Simulation summary

KAg$_{2}$PS$_{4}$ [I-42m]
functional: PET-OMat-S (machine-learned potential)
volume: 23.4 Å³/atom
measured: volume = 22.56 Å³/atom (diffraction)

Mg$_{2}$Cd$_{2}$S$_{3}$Te [R3m]
functional: DFT (r2SCAN)
shear modulus (Hill average): 17.18 GPa
Young's modulus (Hill average): 46.51 GPa
elastic constant C11: 82.05 GPa
elastic constant C12: 40.66 GPa
elastic constant C13: 35.80 GPa

PtRh$_{3}$Al [Imm2]
functional: SevenNet-l3i5 (machine-learned potential)
remark: doubtful: it relaxed to a cell whose proportions differ from the given one's by over 8%
volume: 14.5 Å³/atom

Cs$_{2}$SnCl$_{5}$Br [I4mm]
functional: DFT (PBEsol)
bulk modulus: 11 GPa

Na2MnS2 [Ibam]
functional: HISS
remark: not the ground state
hole mass (harmonic mean over directions): 0.863 m_e
largest spin moment on one atom: 4.493 μB

C$_{13}$H$_{12}$Cl$_{2}$N$_{2}$OZn [P-1], at 2 GPa
functional: MS0
remark: doubtful
hole mass (harmonic mean over directions): 5.464 m_e

HfSnPt$_{2}$S$_{8}$ [P2/m]
functional: rev-vdW-DF2
remark: doubtful
hole mass (harmonic mean over directions): 1.189 m_e

Co$_{5}$CuAl$_{6}$ [Cmmm]
functional: EAM (force field)
volume: 13.2 Å³/atom

Cu$_{2}$SnGeO$_{6}$ [Pmm2], -1.5% biaxial strain in the (001) plane
functional: rev-vdW-DF2
volume: 12.1 Å³/atom

51R-SiC [R3m], +3.6% uniaxial strain along [0001], other dimensions held
functional: DFT (r2SCAN)
calculated smallest direct gap: 3.481 eV
measured: unstrained SiC (3C, F-43m): smallest direct gap = 6.0 eV (298 K)

Hg$_{2}$Cd$_{6}$S$_{7}$Se [P3m1], +2% biaxial strain in the (11-20) plane
functional: DFT (LDA)
calculated smallest direct gap: 0.172 eV

Li3SbSe4 [I4/mmm]
functional: DFT (PBEsol)
density of states within about 0.2 eV of the Fermi level: 0.680 states/eV per atom

HfZr2N [Cmc21], -3% biaxial strain in the (010) plane
functional: DFT (r2SCAN)
volume: 17.2 Å³/atom

MoMnIr$_{2}$ [P4/mmm]
functional: RPA@PBEsol
remark: doubtful: it includes the strain energy of another functional's geometry
formation energy: -0.27 eV/atom

C$_{14}$H$_{8}$Fe$_{2}$N$_{6}$O$_{4}$S$_{4}$ [P-1]
functional: rVV10
remark: doubtful
electron effective mass: 8.71 m_e

Ga7P6Sb [Cm]
functional: evGW0@r2SCAN
calculated smallest direct gap: 1.704 eV